gaseous ScEtCl2⁻, doublet, rearranged, anion of: dichloro(ethyl)scandium | ωB97X-D3(BJ) | Hirshfeld partial charge on scandium 0.23 e | q_Hirshfeld per Cl atom -0.41 e | integrated spin density on the Sc atom (Hirshfeld partitioning) 0.93 | integrated spin density on each Cl atom (Hirshfeld partitioning) 0.02
neutral Al atom interacting with a neutral Ga atom in vacuum, lowest-energy spin-unrestricted solution found | scalar-relativistic r2SCAN | net unpaired electron count at an internuclear distance of 1.8 Å 2 | net unpaired electron count at an internuclear distance of 2 Å 2 | net unpaired electron count at an internuclear distance of 2.2 Å 2
silicon (Si), Zn interstitial, defect charge of +2 | DFT-r2SCAN (remark: such values missed their lab check; one k-point can split like atoms by about 0.3 eV; the frozen core may make Si's shifts 10 to 20% too large) | mean initial-state Si 2p binding energy shift of 4 atoms at 2.5 Å from the defect centre, relative to the pristine crystal 1.05 eV | mean initial-state Si 2p binding energy shift of 6 atoms at 2.8 Å from the defect centre, relative to the pristine crystal 0.91 eV | mean initial-state Si 2p binding energy shift of 5 atoms at 4.5 Å from the defect centre, relative to the pristine crystal 0.53 eV
amorphous indium-gallium oxide (2:1 In:Ga), O atom (bonded to 1 In and 2 Ga; 3.62 Å from the defect) at interstitial H (charge -1; as a hydroxyl; nearest metals Ga at 2.4 Å, In at 2.4 Å, Ga at 2.4 Å, In at 2.7 Å and Ga at 2.7 Å) | LAK on r2SCAN geometries (remark: such values missed their lab check; a learned potential made the glass; the structure isn't a minimum in HSE06; metals trap two of the electrons, and in HSE06 such forms are almost never as stable as charge +1) | nuclear quadrupole coupling constant C_Q of ¹⁷O 5.64 MHz
amorphous SiO2 with 4.1 OH/nm², tetrakis(dimethylamido)zirconium adsorbed on a full inhibitor layer of acetic acid (bound by AcOH + OH* → C2H3O2* + H2O; 3.4 per nm²), less one molecule per cell,, 1.45 nm² supercell | transition-state theory on HSE06-D3(BJ)//r2SCAN+rVV10 (remark: not checked against measurements; one patch of a glass that a learned potential made; the slab has a lower form; with estimated vibrations) | log10 of the first-order rate constant for molecular desorption in s⁻¹ at 150 °C 12.7
hydroxylated monoclinic HfO2(-111) with 2.3×10¹⁴ cm⁻² terminal and 2.3×10¹⁴ cm⁻² bridging OH groups, reaction O-Hf(NEtMe)3* + O3 → O-Hf(NEtMe)2(NMeCHMe-OOOH)* (oxidant's insertion; following O-H* + Hf(NEtMe)4 → O-Hf(NEtMe)3* + HNEtMe; the grafted Hf is bonded to two O of the surface), 1.31 nm² surface cell | rev-vdW-DF2//r2SCAN+rVV10 (remark: not checked against measurements) | reaction energy relative to the separated reactants -2.43 eV | energy change from the separated reactants to the product, at the best site located -2.71 eV
beta-silicon carbide, Mn substitutional on Si, q = +1, spin state 2S = 2 | DFT-PBEsol (remark: from a small supercell, whose images affect the defect strongly) | shortest Mn–C distance around Mn (×4) 1.89 angstrom | radial force constant k_r between Mn and each of its 4 nearest C neighbours 10.3 eV/Å²
hcp Ru(0001) / Pnma Ru2Si(010) junction, written bottom/top, 12:2 surface unit cells matched, mismatch strain up to 2.6%, each crystal twisted by 5° from the previous one (close-packed rows) | RPBE (remark: the same calculation in r2SCAN missed its lab check; an idealized interface) | Ru/Ru2Si work of adhesion, Ru lower and Ru2Si upper 3.78 J m-2
16-formula-unit anatase TiO2 cell containing 1 Ba_Ti and 2 F_O, lowest-energy configuration found, relaxed to zero stress, space group P-4m2, parent anatase axes with a ≤ b, single domain at 0 K and constant strain | r2SCAN+rVV10 with PBEsol's Born charges and ε∞ (remark: this method missed its lab check) | b-axis relative permittivity between −1 and +1 MV/cm 48.7 | electric-field-induced polarisation in the b direction under 1 MV/cm 4.22 μC/cm² | energy storage density at 1 MV/cm along b 2.10 J/cm³
Al2O3/SiO2 on a (001)-oriented silicon substrate, O atom (bonded to 1 Si at 1.65 Å and 2 Al at 1.84 to 1.94 Å; 0.7 Å into the amorphous SiO2 from the SiO2/Al2O3 interface nearest the channel's upper face) in a stack | r2SCAN ΔSCF on HSE06 geometries (remark: atoms' shifts narrowly missed their lab check; one small model of the interface) | shift in oxygen 1s binding energy from the average for atoms inside the amorphous SiO2 layer atop the channel 0.83 eV
V_O–H complex near the a-SiO2/a-InGaZnO4 interface, 1.3 angstroms inside the InGaZnO4 (amorphous) from interface 1 | HISS (remark: one site in one model; the passivant doesn't stay bonded at the defect; includes a wider rearrangement of the stack; not checked against measurements) | energy gain on capture of a free H atom (positive if bound) without change of the charge state +1 3.53 eV | binding energy of H relative to a free H atom (positive if bound), Fermi level at the CBM of amorphous InGaZnO4 2.64 eV
gaseous SOBr, name: bromooxosulfur | CCSD(T)//ωB97X-D3(BJ) (remark: not checked against measurements) | VIE 9.40 eV | adiabatic ionisation energy 9.30 eV | vertical electron affinity (VEA) 1.64 eV
the reactant complex of the gas-phase oxidative addition Ru(tmm)(CO)2 + N2H4 → Ru(NH2)2(tmm)(CO)2, singlet; tmm: trimethylenemethane | ωB97M-V//ωB97X-D3(BJ) (remark: not checked against measurements) | ΔH(298 K) relative to separated reactants -129.7 kJ/mol
gas-phase AsH3⁺ formation via e⁻ + TiCl4(AsH3) → TiCl4 + AsH3⁺ + 2e⁻ | r2SCAN-D4//ωB97X-D3(BJ) (remark: not checked against measurements) | 0 K thermochemical threshold energy 9.74 eV
In-doped wurtzite AlN with In on 8.33% of cation sites, filling adjacent (0001) planes one after another, unstrained single-domain Al44In4N48 supercell | DFT-PBEsol (remark: not checked against measurements) | elastic stiffness coefficient c11 (Voigt notation) 356 GPa | elastic stiffness coefficient c12 (Voigt notation) 131 GPa | elastic stiffness coefficient c13 (Voigt notation) 105 GPa | elastic stiffness coefficient c33 (Voigt notation) 347 GPa | elastic stiffness coefficient c44 (Voigt notation) 101 GPa
platinum (Pt) in Fm-3m, no. 225, free-standing 0.74 nm diameter [110] nanowire, 8 atoms per unit cell | RPBE on rescaled PBEsol geometries (remark: functionals differ widely on its moments) | largest local magnetic moment on any atom 0.25 μ_B | minimum atomic magnetic moment m_min (negative when opposite to the largest moment) 0.10 μ_B | signed sum of atomic magnetic moments in the 8-atom cell 1.30 μ_B
polar o-Hf0.5Zr0.5O2 with 18.8% of the cations replaced by Ge, zero pressure, single Hf13Zr13Ge6O64 SQS realization, lowest switching path found with all atoms free to move independently, 32 f.u. | DFT (LDA) (remark: not checked against measurements; the polar phase is strongly distorted) | energy barrier for polarization reversal 100.9 meV per formula unit
AlClF2* → AlClF* + F* on Al/Ir-terminated IrAl(110) | rev-vdW-DF2 (remark: this method missed its lab check) | E_TS − E_IS, with the adsorbed reactant as initial state 0.75 eV | apparent activation barrier, referenced to the gas-phase reactant -1.46 eV
the gas-phase dissociative electron attachment e⁻ + Ru(acac) → Ru + acac⁻, acac: acetylacetonato | CCSD(T)//ωB97X-D3(BJ) (remark: not checked against measurements; a ground state's spin is unsure; an atom's spin-orbit lowering may be too small) | 0 K thermochemical threshold energy 0.57 eV
5L MoS2 (AbA CaC AcA CaC AbA), stacking listed bottom to top, anions in uppercase | rev-vdW-DF2 with spin-orbit coupling (remark: not checked against measurements) | VBM at Γ relative to the vacuum level above -5.595 eV | VBM weight on layer 1 from the bottom 8 % | VBM weight on layer 2 from the bottom 26 % | VBM weight on layer 3 from the bottom 32 % | VBM weight on layer 4 from the bottom 26 % | VBM weight on layer 5 from the bottom 8 %
Ru adatom on free-standing 1L 1H-MoSe2 with a MoSe6 nanopore (one Mo and all six Se bonded to it absent) | HSE06+rVV10 on r2SCAN+rVV10 geometries (remark: the same calculation in r2SCAN+rVV10 missed its lab check; includes a lasting relaxation of the sheet; the empty opening is metastable) | transition-state energy for penetration relative to the free atom -5.45 eV | E_TS for penetration vs. adatom on the pristine sheet -3.27 eV
wz-AlN:Mg,Ta with 25% Mg and 12.5% Ta as percentages of all cation sites, (0001) film, 0% epitaxial strain, one Al30Mg12Ta6N48 SQS supercell | DFT-r2SCAN (remark: the same calculation in r2SCAN+rVV10 missed its lab check) | high-frequency dielectric constant perpendicular to the c axis 4.73 | ε_zz^∞ (z ∥ c) 5.07
Sr-doped polar orthorhombic Hf0.5Zr0.5O2 (Pca2₁) with Sr on 9.38% of cation sites and charge-compensating vacancies on 4.69% of O sites, zero pressure, one Zr15Hf14Sr3O61 SQS | DFT-PBEsol (remark: not checked against measurements) | a-axis lattice constant 5.260 angstrom | b-axis lattice constant 5.086 angstrom | cell length c 5.140 angstrom
amorphous In-Ga-Zn oxide (In:Ga:Zn = 1:1:2), 90 O atoms, defect-free, quenched sample 3 | DFT-r2SCAN (remark: not checked against measurements; a learned potential made the glass) | site-averaged O 1s binding energy shift ΔE_B without final-state effects for the 3 atoms with a first coordination shell of 2 In and 1 Zn, relative to the overall O average -0.19 eV | site-averaged O 1s binding energy shift ΔE_B without final-state effects for the 8 atoms with a first coordination shell of 2 In and 2 Zn, relative to the overall O average 0.04 eV | site-averaged O 1s binding energy shift ΔE_B without final-state effects for the 4 atoms with a first coordination shell of 3 In and 1 Zn, relative to the overall O average 0.10 eV | average initial-state O 1s binding energy shift of the 3 atoms coordinated by 1 In, 2 Ga and 1 Zn relative to the overall O average 0.42 eV | average initial-state O 1s binding energy shift of the 8 atoms coordinated by 1 In, 1 Ga and 1 Zn relative to the overall O average -0.27 eV | average initial-state O 1s binding energy shift of the 7 atoms coordinated by 1 In, 1 Ga and 2 Zn relative to the overall O average -0.03 eV
orthorhombic (Pca2_1) Hf0.5Zr0.5O2(001) ferroelectric capacitor with Rh(111) electrodes at zero bias, t_FE = 8 cation layers, ordered alloy, Rh (FCC) strained to match the FE, single domain, abrupt metal/FE interfaces, P = 0 for cubic fluorite | r2SCAN+rVV10 (remark: not checked against measurements; the electrode is strained by up to 5.4%) | out-of-plane electric field in the film (negative when opposite to the polarization) 1.4 MV/cm
pristine molybdenum (110) substrate, surface Mo atom (bonded to 10 Mo, and to C of the adsorbate; 0.1 Å above the adsorbate-free surface's top heavy atom) beside the adsorbed product of the step OMe* → H2C=O* + H* (earlier: OMe is adsorbed alone), surface coverage 0.89 nm⁻² | r2SCAN+rVV10 (remark: the product may have lower forms) | d_min(Mo–Mo) 2.66 angstrom | longest Mo–Mo bond length 3.18 angstrom | Mo–C bond length to the adsorbate 2.44 angstrom
gas-phase dissociative electron attachment e⁻ + SiF4(NMe3) → SiF4⁻ + NMe3 | PBE0-D3(BJ)//ωB97X-D3(BJ) (remark: not checked against measurements) | 0 K thermochemical threshold energy 0.70 eV
bare W(110), reaction Hf(NMe2)4 → C8H23HfN4* + H* (by C-H scission; Hf(NMe2)4 = tetrakis(dimethylamido)hafnium) at a full inhibitor layer of chlorotrimethylsilane (bound by SiMe3Cl → SiC3H9* + Cl*; 2.0 per nm²), 1.48 nm² cell | rev-vdW-DF2//r2SCAN+rVV10 (remark: not checked against measurements; the inhibitors move aside, over an unknown barrier) | transition-state energy relative to the separated reactants 0.14 eV | reaction barrier from the adsorbed state 0.97 eV | TS energy on the inhibited surface relative to that on the uninhibited surface, each at its best site 3.18 eV
third transition state (TS3) on the pathway in which H2F3⁻ attacks Si(OH)2F-OSi(OH)3 (a cluster representing SiO2) in water and cleaves its Si–O bond, 3 further explicit waters, etchant at 1 mol/L, associative path; at this point: Si-O breaks | B3LYP-D4/C-PCM | length of the Si–O bond to the leaving group 2.198 angstrom | magnitude of the unstable-mode frequency 117 cm^-1
rock-salt ScS in Fm-3m | DFT-PBEsol | cell parameter a 5.147 angstrom [observed: a = 5.172 Å (300 K, powder X-ray diffraction)]
gaseous TiCl(OH)3⁺, doublet, cation of: chlorotrihydroxotitanium | ωB97X-D3(BJ) | distance between Ti and Cl 2.297 angstrom | shortest central atom–ligand distance d(Ti–O) 1.717 angstrom | longest centre–ligand distance r_max(Ti–O) 1.860 angstrom | smallest ∠(Cl–Ti–O) 71 deg | maximum Cl-Ti-O angle 116 deg | smallest ∠(O–Ti–O) 114 deg
(001)-oriented SrTiO3/SrSnO3 perovskite superlattice, 1 and 1 cation planes in turn, stress-free, space group P1, pseudocubic axes a ≤ b, single domain at 0 K and fixed strain | DFT-PBEsol (remark: the same calculation in r2SCAN+rVV10 missed its lab check; functionals disagree on how polar it is; the cell is polar, so this may be a frozen ferroelectric's response; its symmetry isn't settled; omits the quantum motion that keeps real SrTiO3 non-polar) | mean static dielectric constant ε_0 58.1 | zero-frequency relative permittivity along the layer normal 31.3 | zero-frequency relative permittivity along a 60.9 | ε_b(0) 82.1 | c-axis static dielectric constant 31.2